Computed values

FeIr₂ intermetallic in P3̄m1 (parallel spins) was studied in PBEsol, where its V/N equals 13.2 Å^3/atom.

the strontium rhodium cadmium nitride Sr₂RhCdN in P4/mmm (uniaxial strain ∥ [001]: -1%) was studied in r2SCAN, where its V/N equals 22.8 Å^3/atom.

Within HSE06+D3, carbon disulphide in Pnma (1 GPa) is found to have a V/N of 25.2 Å^3/atom.

MgCo4Zn3 in P4/mmm was studied in MACE-MPA-0 (machine-learned potential) (remark: doubtful: it relaxed to a cell whose proportions differ from the given one's by over 8%), where its V/N equals 12.7 Å^3/atom.

As measured, SnSe2 (P-3m1) has a volume of 25.74 Å³/atom (diffraction). Within rev-vdW-DF2, tin(IV) selenide in R3̄m is found to have a V/N of 26.9 Å^3/atom.

Ga₅Bi₂AsSb₂ in I4̄m2 was studied in PET-OMat-S (machine-learned potential), where its V/N equals 30.1 Å^3/atom.

Experimentally, AgInTe2 (I-42d) at ambient pressure has a volume of 33.02 Å³/atom (diffraction). silver indium telluride in I4̄2d (2 GPa) was studied in HSE06, where its V/N equals 32.7 Å^3/atom.

Ru2CoAgAl6 in Amm2 (at 5 GPa) was studied in HSE06, where its V/N equals 13.3 Å^3/atom.

NaCa₂Ga₄ intermetallic in Immm (-2.25% isotropic strain within the (100) plane) was studied in r2SCAN, where its V/N equals 24.0 Å^3/atom.

Experiment gives MnSi (P213) a volume of 11.82 Å³/atom (diffraction). B20 manganese monosilicide was studied in r2SCAN (remark: doubtful), where its V/N equals 11.9 Å^3/atom.

YGe3 in Cmcm (at 6 GPa) was studied in r²SCAN+D3(BJ)-ATM, where its V/N equals 19.2 Å^3/atom.

Within HSE06+D3, hcp krypton is found to have a V/N of 57.6 Å^3/atom.

When C28H16N2 (C2/c) at ambient pressure is measured, the volume is 10.38 Å³/atom (190 K, diffraction). C₂₈H₁₆N₂ in C2/c (1.5 GPa) was studied in vdW-DF3-opt2, where its V/N equals 9.0 Å^3/atom.

Cs2TeCl4Br2 in I4/mmm was studied in PET-MAD-S 1.6 (machine-learned potential), where its V/N equals 34.2 Å^3/atom.

HfNbSi₂C₄ in P3m1 was studied in PBEsol, where its V/N equals 12.5 Å^3/atom.

MnP₂Se₂ in P3̄m1 was studied in rev-vdW-DF2, where its V/N equals 19.7 Å^3/atom.

Within r2SCAN, double perovskite Ba₂ScTaO₆ in Fm3̄m is found to have a V/N of 14.0 Å^3/atom.

TiZnGa intermetallic in P6₃/mmc was studied in r²SCAN+D3(BJ)-ATM, where its V/N equals 14.9 Å^3/atom.

Within r²SCAN-L, ordered Zr₁.₅Ti₁.₅Ga in P6̄m2 is found to have a V/N of 18.5 Å^3/atom.

Experiment gives unstrained Si (Fd-3m) a volume of 20.02 Å³/atom (298 K, diffraction). Within PET-OMat-S (machine-learned potential), hexagonal diamond silicon (-2.4% isotropic strain within the (112̄0) plane) is found to have a V/N of 19.7 Å^3/atom.

Within PBEsol, the vanadium nickel germanide VNi₆Ge₆ in P6/mmm is found to have a V/N of 12.7 Å^3/atom.

Sr₂La₂ZnW₂O₁₂ in R3̄ was studied in PBEsol, where its V/N equals 12.7 Å^3/atom.

SrIr₂SiGe in I4mm was studied in PBEsol, where its V/N equals 18.0 Å^3/atom.

Within vdW-DF3-opt1, Na2Li2SeTe in P4mm is found to have a V/N of 22.1 Å^3/atom.